First-principles data

According to PET-OMat-S (machine-learned potential), orthorhombic CZTSe in Ama2, no. 40 has a volume of 24.0 Å^3/atom. In experiments on Cu2ZnSnSe4 (I-42m), the volume is 22.93 Å³/atom (diffraction). At the SCAN level, MoSTe in R3m shows a calculated minimum direct band gap of 1.463 eV. At the PBEsol level, monoclinic CdZn$_{3}$SO$_{3}$ in Pm, no. 6 shows a min. Cd–1NN distance of 2.175 angstrom and a longest Cd bond length in the first coordination shell of 2.563 angstrom. According to PBEsol, Sn2CSi5 in Cmm2 has a volume of 20.2 Å^3/atom. At the SevenNet-l3i5+D3(BJ) (machine-learned potential) level, InGaSe2 in R3m shows a frequency of the lowest Γ-point optical mode (negative values denote imaginary frequencies) of 33.70 cm⁻¹. According to r²SCAN, double perovskite strontium magnesium tungstate in I4/m, no. 87 (+1% biaxial strain in the (001) plane) has a volume of 12.5 Å^3/atom. According to PBEsol, tetragonal barium titanate has a volume of 12.7 Å^3/atom. In the lab, it shows a volume of 12.81 Å³/atom (298 K, diffraction). According to PBE, tetragonal FeYAsS in P4/nmm, no. 129 (no spin) has an a of 4.090 angstrom, a c lattice constant of 8.635 angstrom, a crystal density of 5.788 g/cm3 and a mean NN distance of 2.541 angstrom. According to LDA, tetragonal hafnium silicate in I$\bar{4}$m2, no. 119 (-1.5% biaxial strain in the (001) plane) has a calculated band gap E$_{g}$ of 3.94 eV. Experiment gives unstrained HfSiO4 (amorphous) a band gap of 6.0 eV. At the SevenNet-l3i5 (machine-learned potential) level, monoclinic Ge$_{2}$SiN$_{4}$ in P2$_{1}$/m, no. 11 (-0.75% biaxial strain in the (001) plane) shows a volume of 11.9 Å^3/atom. At the PBEsol level, NiO in Fm-3m (remark: not the ground state) shows a net magnetization of 0.54 Bohr magnetons per atom. According to r²SCAN, orthorhombic BaSrZr$_{2}$O$_{6}$ in Amm2, no. 38 has a volume of 14.6 Å^3/atom. According to MACE-MPA-0 (machine-learned potential), Ti2MoN3 in Immm has a frequency of the lowest Γ-point optical mode (negative values denote imaginary frequencies) of -33.37 cm⁻¹. According to MACE-MPA-0 (machine-learned potential), rhombohedral Bi$_{2}$InGaO$_{6}$ in R3, no. 146 has a volume of 14.3 Å^3/atom. According to PBEsol, monoclinic MgZn$_{2}$ in C2/c, no. 15 has a formation enthalpy of -0.02 eV per atom. Experiment gives MgZn2 (P63/mmc) a formation enthalpy of -32.7 kJ/mol, or -0.113 eV/atom (298 K, tin solution calorimetry). At the PBE level, an ultrathin sheet of WMoS$_{4}$ (on the lattice of WMoSe4) (remark: without LO-TO splitting) shows an ω$_{max}$(Γ) of 423 cm⁻¹.